| compound | space group | system | method | remark | result | measured |
|---|---|---|---|---|---|---|
| MgNaAs | P4/nmm | - | RPBE | - | theoretical minimum direct band gap 1.197 eV | - |
| tungstia (WO3) | P4/nmm | - | DFT (PBEsol) | - | single-crystal elastic constant C33 240.5 GPa; single-crystal elastic constant C44 60.82 GPa | - |
| Zr2N2O | I4/mmm | - | HSE06@PBE | - | theoretical minimum direct band gap 3.297 eV | - |
| GeBi2Se2Te2 | - | 2D slab | DFT (PBE) | doubtful | conduction band minimum below the vacuum level 4.59 eV | - |
| Zn3SSeTe | P3m1 | - | DFT (PBE) | - | volume per atom 24.3 Å3/atom | - |
| AlHf4N3 | P63/mmc | - | rVV10 | doubtful: it includes the strain energy of another functional's geometry | formation enthalpy -1.40 eV per atom | - |
| TiTaBa2O6 | Fm-3m | - | DFT (PBEsol) | - | lowest zone-center optical phonon frequency (negative if imaginary) 126.4 1/cm | - |
| ZrHfSi2O8 | I-4m2 | ε_biax = +4.5% in the (001) plane | DFT (PBEsol) | - | volume per atom 11.6 Å3/atom | - |
| demicheleite-(Cl) (bismuth thiochloride) | Pnma | - | DFT-LDA | - | formation enthalpy -0.99 eV per atom | formation enthalpy = -0.7169 eV/atom (powder, 298 K, decomposition pressure measurements) |
| GeSi7 | Amm2 | (100) in-plane biaxial strain of +1%, no out-of-plane cell relaxation | DFT (PBEsol) | - | orientationally averaged effective hole mass (harmonic average) 0.191 mₑ | - |
| BiHf3 | P63/mmc | - | DFT (PBEsol) | - | volume per atom 21.7 Å3/atom | - |
| IrRuNi6Si8 | Pm | - | GFN1-xTB (tight binding) | doubtful: it relaxed to a cell whose proportions differ from the given one's by over 8% | volume per atom 14.2 Å3/atom | - |
| Cr3Si | Pm-3n | -2% biaxial strain in the (110) plane | r2SCAN meta-GGA | - | DOS near EF (about ±0.2 eV) 0.628 states/eV per atom; energy relative to the unstrained structure 15.95 meV/atom; average in-plane stress (σxx + σyy)/2 (tensile > 0) -11.79 GPa | - |
| iodic anhydride (I2O5) | P21/c | - | HSE06@PBE | - | theoretical energy gap 4.04 eV | - |
| HfTi2V2N5 | R-3m | - | r2SCAN meta-GGA | - | formation enthalpy -1.64 eV per atom | - |
| B2 MnNi | Pm-3m | +4.5% shear deformation between [001] and [110] | DFT-LDA | - | magnetization M 2.04 μB per atom | - |
| Ga4Al2P3As3 | P1 | uniaxial [010] strain of -3%, laterally clamped | DFT (PBEsol) | doubtful | CBM effective mass 0.38 mₑ | - |
| rocksalt tantalum(IV) carbide | Fm-3m | under uniaxial strain of -2% in the [111] direction | DFT (PBE) | - | DOS near EF (about ±0.2 eV) 0.316 states/eV per atom; average electron speed at the Fermi level 9.434 10⁵ m/s; energy relative to the unstrained structure 5.878 meV/atom; uniaxial stress (tension positive) -8.500 GPa | - |
| CaMgB8 | Pmn21 | -1% biaxial strain in the (001) plane | PET-OMat-S (machine-learned potential) | - | energy relative to the unstrained structure 2.000 meV/atom; average in-plane stress (σxx + σyy)/2 (tensile > 0) -3.515 GPa | - |
| PtMoSe2Te2 | - | 2D slab, with the lattice vectors of ZrPtSe2Te2 | HSE06 hybrid DFT | - | magnetization M 0.33 μB per atom | - |
| Sr2RuNbO6 | P4/mmm | -1% uniaxial strain along [110] | DFT (PBE) | - | DOS near EF (about ±0.2 eV) 0.244 states/eV per atom; largest atomic spin magnetic moment 0.877 μB; energy relative to the unstrained structure 0.891 meV/atom; uniaxial stress (tension positive) -2.010 GPa | - |
| PbTiBa2O6 | P4/mmm | - | DFT (PBE) | - | formation enthalpy -2.38 eV per atom | - |
| AlGaYN3 | Cm | under uniaxial strain of +0.75% in the [001] direction | DFT (PBE) | - | unit-cell parameter a 5.847 Å; lattice constant b 10.24 Å; lattice parameter c 5.269 Å; volumetric mass density 4.793 g cm⁻³; mean nearest-neighbor separation 1.983 Å; minimum distance from N to its nearest neighbors 1.901 Å | - |
| lanthanum yttriate (LaYO3) | P3m1 | - | GW (G0W0 from PBEsol) | - | theoretical energy gap 5.79 eV | - |